Computed values

* SnGe2Si5 [P-42m], +1% uniaxial strain along [001]: PET-OMAD-S (machine-learned potential) volume per atom 22.3 A^3/atom
* CoN [F-43m], at 12 GPa: AM05 volume per atom 8.9 A^3/atom
* LuSc3C2Cl4 [Pm]: HSE06+D3(BJ) volume per atom 17.9 A^3/atom
* monoclinic ordered Ga0.5Al0.5N [Cm, monoclinic]: r2SCAN volume per atom 10.9 A^3/atom
* orthorhombic SrGeO2 [Pmmn, orthorhombic]: r2SCAN volume per atom 19.5 A^3/atom
* tetragonal Al2InP2Sb [I-4m2, tetragonal], at 8 GPa: r2SCAN volume per atom 22.7 A^3/atom
* antiperovskite Mg3NP: PBEsol volume per atom 14.3 A^3/atom
* orthorhombic PtRhMo2 [Pmmm, orthorhombic]: LDA volume per atom 14.4 A^3/atom
* tetragonal Sn2La4Ca2AsN [I4/mmm, tetragonal]: MS0 volume per atom 29.8 A^3/atom
* monoclinic ordered CrTe1.5Se0.5 [P21, monoclinic]: r2SCAN volume per atom 24.2 A^3/atom
* trigonal AlGaInN3 [P3m1, trigonal], at 2.5 GPa: PBEsol volume per atom 12.2 A^3/atom
* tetragonal NiPd2Sc3 [P4/mmm, tetragonal], -2% uniaxial strain along [110]: LDA volume per atom 16.1 A^3/atom
* Ti2VMo2 [R-3m]: PBEsol volume per atom 15.0 A^3/atom
* trigonal Y3As2Bi [P-3m1, trigonal]: HSE06 volume per atom 26.6 A^3/atom
* Hf2SnSSe5 [Cm], +2% uniaxial strain along [010]: vdW-DF2 volume per atom 28.6 A^3/atom
* tetragonal ZnAgSr [P4/nmm, tetragonal]: PET-MAD-S 1.6 (machine-learned potential) volume per atom 25.9 A^3/atom
* Pd2AgZn [Fm-3m], at 8 GPa: MS2 volume per atom 14.1 A^3/atom
* cubic MoSi [P213, cubic]: MACE-MPA-0 (machine-learned potential) volume per atom 14.6 A^3/atom
* cubic YLiCs2I6 [Fm-3m, cubic]: SevenNet-0 (machine-learned potential) volume per atom 44.0 A^3/atom
* NaCl-type cadmium sulfide, -1% biaxial strain in the (001) plane: AM05 volume per atom 19.6 A^3/atom; vs experimental value: unstrained CdS (F-43m): volume = 24.81 Å³/atom (diffraction)
* Cu10CoNi [I4/mmm]: r2SCAN volume per atom 11.4 A^3/atom
* tetragonal Pt3W [I4/mmm, tetragonal]: MACE-MPA-0 (machine-learned potential) volume per atom 15.5 A^3/atom
* orthorhombic PdRuO4 [Cmmm, orthorhombic]: HISS volume per atom 10.2 A^3/atom
* triclinic BiInRb2BrCl5 [P1, triclinic]: HSE06 volume per atom 37.1 A^3/atom